According to DFT-HSE06, orthorhombic ScAgAlSn (Pmmm) has a transverse elastic wave velocity in the polycrystal of 2.673 km s⁻¹ and a θD from the mean sound velocity of 328.8 K.
According to DFT-r2SCAN, cubic WRu (Pm-3m) has a density of 15.74 g cm⁻³, a mean distance to the closest neighbouring atom of 2.692 angstrom, a lattice parameter along the a axis of 3.109 angstrom and a ⟨d⟩ from the W site to its 8 NNs of 2.692 angstrom.
At the PET-OMAD-S (machine-learned potential) level, trigonal PbHgSe2 (P3m1) shows a lowest zone-center optical phonon frequency (negative if imaginary) of 31.41 cm^-1.
At the DFT-HSE06 level, MAX-phase niobium gallium carbide (uniaxial strain ε = +1% along [0001]) shows a calculated E_gap of 0.0 eV.
At the PET-MAD-S 1.6 (machine-learned potential) level, trigonal AgCuBr6 (P312) shows a second-order elastic constant C11 of 26.59 GPa, a second-order elastic constant C12 of 36.37 GPa, a second-order elastic constant C13 of 25.05 GPa, a second-order elastic constant C33 of 46.27 GPa and a second-order elastic constant C44 of -3.49 GPa.
According to DFT-PBEsol, trigonal In5GaP3Sb3 (P3m1) has a volume per atom of 29 A^3/atom.
According to DFT-HSE06, trigonal ordered Sc0.5In0.5N (P3m1) (uniaxial strain ε = -1.2% along [0001]) has a calculated E_gap of 1.8 eV.
At the r2SCAN+rVV10 level, NiPtO4 (P-3m1) (-2% uniaxial strain along [0001]) shows an average transverse strain of 0.175 %.
According to PET-OMAD-S (machine-learned potential), monoclinic Pd8Sn3 (C2/m) (uniaxial strain ε = +1.5% along [100]) has a volume per atom of 16 A^3/atom.
According to GW (G₀W₀@r2SCAN), monoclinic Ti4PtS10 (C2/m) has a calculated minimum vertical band gap of 1.095 eV.
Measurements on unstrained H4FeO2Cl2 (C2/m) find a volume of 12.06 Å³/atom (diffraction). According to vdW-DF-cx, rokühnite (H4FeO2Cl2) (uniaxial strain ε = +1.5% along [001]) has a volume per atom of 12 A^3/atom.
According to r2SCAN+rVV10, trigonal Pd3ZrSSe4 (P3m1) has a volume per atom of 19 A^3/atom.
According to rVV10, orthorhombic CO2 (carbon dioxide) (Pbcn) (external pressure of 2 GPa) has a calculated E_gap of 6.4 eV.
At the rev-vdW-DF2 level, trigonal IrAgCu2Al4 (P3m1) (remark: doubtful: it includes the strain energy of another functional's geometry) shows a heat of formation of -0.4 eV per atom.
At the DFT-r2SCAN level, Mg3Cd2BeSe6 (P3m1) shows a hole effective mass mh* harmonically averaged over directions of 0.479 m₀.
At the MACE-MPA-0 (machine-learned potential) level, cubic Ru3GaC (Pm-3m) (with the lattice vectors of Co3GaC) shows a bulk modulus B of 727 GPa.
At the r2SCAN+D3(BJ)-ATM level, monoclinic Cu2SiS3 shows a volume per atom of 17 A^3/atom.
According to rMS-RPBEl, Ba3As2N (P-62m) has a heat of formation of -0.7 eV per atom.
At the MACE-MPA-0 (machine-learned potential) level, monoclinic Sr2CuP2O8 (C2/m) shows a heat of formation of -2.6 eV per atom.
According to revTPSS, MgPb3S2SeTe (I4mm) has a calculated minimum vertical band gap of 0.758 eV.
According to DFT-r2SCAN, orthorhombic RuCo5Cu2 (Immm) ([001]–[100] shear strain: +1.5%) has a mean distance to the closest neighbouring atom of 2.524 angstrom, a shortest Ru nearest-neighbour distance of 2.524 angstrom and a longest Ru bond length in the first coordination shell of 2.558 angstrom.
According to DFT (LDA), a freestanding sheet of AgF (argentous fluoride) has a calculated E_gap of 0.0 eV.
At the r2SCAN+D3(BJ) level, orthorhombic LuVPO (Pmma) (with the lattice vectors of LuVAsO) shows a largest single-site spin moment (m_max) of 2.083 Bohr magnetons.
At the AM05 level, monoclinic Cr2Pd3Pt5 (Pm) (magnetic ordering: ferromagnetic) (remark: doubtful: it includes the strain energy of another functional's geometry) shows a heat of formation of -0.1 eV per atom.
According to DFT-HSE06, tetragonal CaGeTe2 (P4/mmm) has a bulk modulus B of 45 GPa.
Experimentally, unstrained MgSe (zinc blende, F-43m) has a band gap of 4.05 eV (300 K). At the DFT-r2SCAN level, zinc-blende magnesium selenide (F-43m) (under biaxial strain of +3% in the (001) plane) shows a calculated E_gap of 3.1 eV.
According to r2SCAN+rVV10, monoclinic BiCrI6 (C2) has a largest single-site spin moment (m_max) of 3.165 Bohr magnetons.
At the rVV10 level, monoclinic C7H3F2P (P21/m) shows a lowest zone-center optical phonon frequency (negative if imaginary) of 38.33 cm^-1.
According to r2SCAN+D3(BJ), rhombohedral C3H12AlN (R3m) (external pressure of 2 GPa) has a volume per atom of 8 A^3/atom.
At the r2SCAN+D3(BJ) level, monoclinic B2S2O9 (C2) (external pressure of 1.5 GPa) shows an electron effective mass of 0.64 m₀.
At the DFT-r2SCAN level, triclinic Ge2Bi2Te5 (P1) (ordered, space group P1, 61% unlike pairs) shows a ΔE relative to the Cm configuration of 1.691 meV atom⁻¹.
According to DFT-HSE06, trigonal Cd4HgZnSe6 (P3m1) has a calculated minimum vertical band gap of 1.137 eV.